Ga substituting for Au in L12 AuAg3 (Pm-3m) (1 in 8) was studied in GGA-PBEsol, where its substitution energy E$_{sub}$ equals 0.0 eV.
Bi substituting for Te (next to 3 W) in WMoTe4 (P-6m2) (1 in 16) was studied in rVV10, where its substitution energy E$_{sub}$ equals 1.5 eV.
Within GGA-PBE, ordered Li$_2$CdSi$_{0.5}$Ge$_{0.5}$O$_4$ (Pm) is found to have a m$_e$* of 0.39 mₑ.
LiTiO2 (P4/mmm) was studied in GGA-PBEsol, where its electronic density of states near the Fermi level (within about 0.4 eV) equals 0.295 states/eV per atom.
Within PET-MAD-S 1.6 (machine-learned potential), an atomically thin sheet of tantalum tungsten sulfide (Ta$_2$WS$_6$) (Cm) (1 layer) (remark: doubtful: it includes the strain energy of another functional's geometry) is found to have a ΔE$_f$ of -1.1 eV per atom.
In experiments on SnO2 (P42/mnm), the volume is 11.97 Å³/atom (diffraction). Within SevenNet-0 (machine-learned potential), cassiterite (SnO$_2$) is found to have a volume per atom of 13 Å3/atom.
A (100)-oriented film of gallium aluminum oxide (GaAlO$_3$) (about 12 Å thick (on the ordered crystal's own axes)) was studied in HSE06@PBE, where its EA equals 3.2 eV.
Measurements on Ti2Pd (I4/mmm) find a volume of 16.00 Å³/atom (diffraction). Within GGA-PBE, MoSi2-type Ti$_2$Pd is found to have a volume per atom of 16 Å3/atom.